Calculated properties

| Compound | Symmetry | System | Method | Remark | Result | experiment |
|---|---|---|---|---|---|---|
| Sb₂Se₂Te | R3̄m | Ni_Sb defect, sublattice concentration 1/26 | HSE06 hybrid DFT | doubtful: the k-mesh, or the interpolation on it, may be too coarse | calculated largest gap near E_F 0.647 eV; total spin magnetic moment of the cell 3 μ_B | - |
| AgInHfS4 | Imma | Pb substituting for In, 1 in 4 | DFT-LDA | - | calculated largest gap near E_F 0.701 eV; calculated E_gap (HOMO-LUMO) 0.000 eV | - |
| ordered Sc₀.₈₇₅Al₀.₁₂₅N | P2/m | V_Sc⁰ defect (site 3 of 5), 32-atom host supercell | HSEsol | - | calculated largest gap near E_F 0.587 eV; calculated E_gap (HOMO-LUMO) 0.000 eV; largest single-site spin moment (m_max) 0.458 μ_B | - |
| ordered In₀.₁₂₅Ga₀.₇₅Al₀.₁₂₅N | F4̄3m | V_N⁰ defect (next to 3 Ga and 1 In), 32-atom host supercell | RS-DDH | - | calculated largest gap near E_F 1.958 eV; calculated E_gap (HOMO-LUMO) 0.000 eV | - |
| andalusite (Al2SiO5) | - | Bi on the Al site (6-fold site), 1 in every 8 substituted | DFT (PBEsol) | - | calculated largest gap near E_F 3.643 eV; calculated E_gap (HOMO-LUMO) 3.643 eV | undoped Al2SiO5 (andalusite, Pnnm): band gap = 9.2 eV (300 K, normal-incidence specular reflectance) |
| ZnLiBO₃ | P1̄ | V_O⁰ defect (site 5 of 6), 48-atom host supercell | r²SCAN-L | - | calculated largest gap near E_F 3.218 eV; calculated E_gap (HOMO-LUMO) 3.218 eV | - |
| SO3 | P21/c | Sb substituting for S, 25% Sb | HSE06+D3 | doubtful | calculated largest gap near E_F 2.468 eV | - |
| Y₆MoO₁₂ (yttrium molybdenum oxide) | R3̄ | - | HSE06 hybrid DFT | - | calculated largest gap near E_F 3.843 eV; calculated E_gap (HOMO-LUMO) 3.843 eV | - |
| Cs₂PtH₄ (cesium platinum hydride) | P4₂/mnm | - | DD-r²SCANH | - | calculated largest gap near E_F 5.803 eV; calculated E_gap (HOMO-LUMO) 5.803 eV | - |
| CN | Pnnm | As_C defect, sublattice concentration 1/16 | vdW-DF-C09 | - | calculated largest gap near E_F 1.514 eV; calculated E_gap (HOMO-LUMO) 0.370 eV | - |
| SnGe₈Si₃ | C2 | - | r²SCANh | - | calculated largest gap near E_F 0.880 eV; calculated E_gap (HOMO-LUMO) 0.880 eV | - |
| stannite Cu2ZnSiTe4 | I-42m | Pb substituting for Si, 1 in 5 | DSH | doubtful | calculated largest gap near E_F 0.799 eV; calculated E_gap (HOMO-LUMO) 0.799 eV | undoped Cu2ZnSiTe4 (tetragonal, I-42m): band gap = 1.47 eV |
| CrAgO₃F | C2/m | N_O defect (1-fold site), x_N = 16.7% | HSE06+D3(BJ) | doubtful | calculated largest gap near E_F 1.301 eV | - |
| melilite-type MgBa₂Ge₂O₇ | - | B_Ge defect, sublattice concentration 1/4 | r²SCAN+rVV10 | - | calculated largest gap near E_F 3.146 eV; calculated E_gap (HOMO-LUMO) 0.792 eV | - |
| scheelite-type ScVO4 | I41/a | Nb substituting for Sc, 1 in 8 | HSE06 hybrid DFT | - | calculated largest gap near E_F 2.383 eV; calculated E_gap (HOMO-LUMO) 2.383 eV; total spin magnetic moment of the cell 2 μ_B; largest single-site spin moment (m_max) 0.782 μ_B | undoped ScVO4 (I41/amd): optical gap = 3.49 eV (77 K, lowest band of the luminescence excitation spectrum) |
| SrCaCu2F8 | I-4 | neutral Li interstitial, 24-atom cell | DFT (PBEsol) | - | calculated largest gap near E_F 2.724 eV; calculated E_gap (HOMO-LUMO) 0.000 eV | - |
| Al₃In₃P₂As₄ | P3m1 | Si_P defect (next to 4 Al), sublattice concentration 1/6 | HSE06 hybrid DFT | doubtful: the k-mesh, or the interpolation on it, may be too coarse | calculated largest gap near E_F 1.270 eV | - |
| ordered Mg₀.₂₅Cd₀.₂₅Zn₀.₅Se | I4̄2m | S_Se defect, sublattice concentration 1/16 | GW (G0W0 from PBEsol) | - | calculated largest gap near E_F 2.107 eV; calculated E_gap (HOMO-LUMO) 2.107 eV | - |
| CoI₃ (cobalt iodide) | C2/m | Te_I defect (site 1 of 2), sublattice concentration 1/24 | r²SCAN+rVV10 | - | calculated largest gap near E_F 0.607 eV; calculated E_gap (HOMO-LUMO) 0.607 eV | - |
| GeO₂ | Pnma | In_Ge defect, sublattice concentration 1/8 | DFT (PBEsol) | - | calculated largest gap near E_F 2.389 eV; calculated E_gap (HOMO-LUMO) 0.000 eV | undoped GeO2 (rutile, P42/mnm): band gap = 4.68 eV (10 K, optical absorption) |
| Y₂SSe₂ | Cmcm | Heᵢ⁰ defect, 30-atom host supercell | optPBE-vdW | - | calculated largest gap near E_F 0.728 eV; calculated E_gap (HOMO-LUMO) 0.728 eV | - |
| M-type GdTaO4 | C2/c | - | HSE06 hybrid DFT | - | calculated largest gap near E_F 5.526 eV; calculated E_gap (HOMO-LUMO) 5.526 eV; largest single-site spin moment (m_max) 6.843 μ_B | - |
| ordered Ga₀.₂Al₀.₈P₀.₈As₀.₂ | I4̄ | Ga_P⁰ defect, 40-atom host supercell | HSE06 hybrid DFT | - | calculated largest gap near E_F 0.665 eV; calculated E_gap (HOMO-LUMO) 0.665 eV; total spin magnetic moment of the cell 2 μ_B; largest single-site spin moment (m_max) 0.297 μ_B | - |
| Cd3SbBr3 | Pm | Hg substituting for Cd (site 1 of 3), 1 in 12 | HSE06 hybrid DFT | - | calculated largest gap near E_F 1.336 eV; calculated E_gap (HOMO-LUMO) 1.336 eV | - |